According to GW (G₀W₀@PBE), LiAlHf2O6 (space group Pmm2, orthorhombic) has a calculated smallest direct gap of 4.129 eV.

According to r²SCAN, ordered In0.5Ga0.5P (space group P3m1, trigonal) (-1.2% biaxial strain in the (0001) plane) (remark: without LO-TO splitting) has a highest zone-center phonon of 364 cm⁻¹. When unstrained In0.5Ga0.5P (alloy, F-43m) is measured, the highest zone-centre phonon is 372 cm⁻¹ (infrared transmission).

According to DFT-LDA, CSi3O8 (space group C2/m, monoclinic) has a hole mass (harmonic mean over directions) of 1.484 m_e.

According to GGA-PBE, LuInGa2O6 (space group Cm, monoclinic) has a volume of 12.5 Å³ per atom.

At the MACE-MPA-0 (machine-learned potential) level, GeZr2TiO8 (space group P-4m2, tetragonal) shows a volume of 11.1 Å³ per atom.

At the GGA-PBE level, 2H-Si0.5Ge0.5 shows a shear modulus (Hill average) of 54.96 GPa, a Young's modulus (Hill average) of 132.5 GPa and an energy relative to the P3m1 structure of 4.82 meV/atom.

At the PBE0@PBE level, tantalum(V) oxide (Ta2O5) (space group Pmm2, orthorhombic) (+1% biaxial strain in the (001) plane) shows a calculated band gap of 4.39 eV. Experiment gives unstrained Ta2O5 (phase not stated) a band gap of 4.0 eV (approximate).

At the GGA-PBE level, tin triphosphide (SnP3) (space group R-3m, rhombohedral) (+3% uniaxial strain along [0001]) shows a lattice constant a of 7.415 Å, a lattice constant c of 11.09 Å, a density of 3.992 g/cm³, a mean distance to the nearest neighbour of 2.350 Å, a shortest distance from Sn to its first shell of neighbours of 2.708 Å and a longest distance from Sn to its first shell of neighbours of 3.016 Å. As measured, unstrained SnP3 (R-3m) has a = 7.366 Å (XRD) and a density of 4.1 g/cm³ (273 K).

According to GW (G₀W₀@PBE), ordered Al1.5Ga0.5O3 (space group R3, rhombohedral) has a calculated band gap of 7.36 eV. In experiments on Al1.5Ga0.5O3 (alloy, R-3c), the band gap is 7.88 eV (film, XPS energy-loss onset).

At the r²SCAN level, GaAlBN3 (space group P3m1, trigonal) shows a calculated band gap of 3.49 eV.

At the SevenNet-l3i5+D3(BJ) (machine-learned potential) level, ordered Sn0.5Si0.5O2 (space group P21, monoclinic) shows a bulk modulus of 28 GPa.

At the MACE-MPA-0 (machine-learned potential) level, TiCu (space group P-6m2, hexagonal) (-2.4% biaxial strain in the (0001) plane) shows a volume of 14.1 Å³ per atom. Experiment gives unstrained TiCu (P4/mmm) a volume of 14.08 Å³/atom (diffraction).

At the GGA-PBE level, Al2GaP2As (space group P3m1, trigonal) (+2% uniaxial strain along [11-20]) shows a lattice constant a of 3.949 Å, a lattice constant c of 9.636 Å, a density of 3.283 g/cm³, a mean distance to the nearest neighbour of 2.402 Å, a shortest distance from P to its first shell of neighbours of 2.390 Å and a longest distance from P to its first shell of neighbours of 2.421 Å.

At the GGA-PBEsol level, β-trisilicon tetranitride (-1% biaxial strain in the (0001) plane) shows a volume of 10.3 Å³ per atom. Measurements on unstrained Si3N4 (P63/m) find a volume of 10.40 Å³/atom (295 K, diffraction).

At the GGA-PBE level, 21R-carborundum (+1.5% uniaxial strain along [0001]) shows a calculated smallest direct gap of 2.950 eV. Experiment gives unstrained SiC (3C, F-43m) a smallest direct gap of 5.8 eV (X5v-X1c critical point transition, assigned with band calculation, reflectivity).

According to GGA-PBE, MgMn4O8 (space group R-3m, rhombohedral) (spins ferromagnetic) has a calculated band gap of 0.00 eV.

According to GGA-PBEsol, In2CTe (space group R3m) (+1.5% biaxial strain in the (0001) plane, other dimensions held) has a mean distance to the nearest neighbour of 2.376 Å, a shortest distance from In to its first shell of neighbours of 2.178 Å and a longest distance from In to its first shell of neighbours of 2.337 Å.

At the DFT-LDA level, InScN2 (space group R3m) shows a calculated smallest direct gap of 0.889 eV.

According to GGA-PBE, TaRuN2 (space group P-6, hexagonal) (at 6 GPa) has a density of states within about 0.4 eV of the Fermi level of 0.633 states/eV per atom.

According to GFN1-xTB (tight binding), NaMo3Se3 (space group P63/m, hexagonal) (-0.5% biaxial strain in the (11-20) plane) has a volume of 18.8 Å³ per atom.

At the spline MEAM (force field) level, fcc titanium shows a shear modulus (Hill average) of 40.17 GPa, a Young's modulus (Hill average) of 106.1 GPa and an energy relative to the hcp structure of 38.72 meV/atom. As measured, Ti (P63/mmc) has a shear modulus of 45 GPa (polycrystal, 298 K, commercial purity, grade 1, typical, torsion) and a Young's modulus of 103 GPa.

According to MACE-MPA-0+D3(BJ) (machine-learned potential), ordered Na0.5Li0.5TaO3 (space group Fm-3m, cubic) has a formation energy of -2.79 eV per atom.

According to GGA-PBEsol, ordered InGa0.5Al0.5O3 (space group R3, rhombohedral) (+2% biaxial strain in the (11-20) plane) has an energy relative to the unstrained cell of 7.712 meV/atom and a mean in-plane stress, positive in tension of 5.801 GPa.

According to PET-MAD-S 1.6+D3(BJ) (machine-learned potential), ordered Hf0.5Zr0.5Ge0.5Si0.5O4 (space group I-4, tetragonal) (+0.8% biaxial strain in the (001) plane) has a volume of 10.1 Å³ per atom.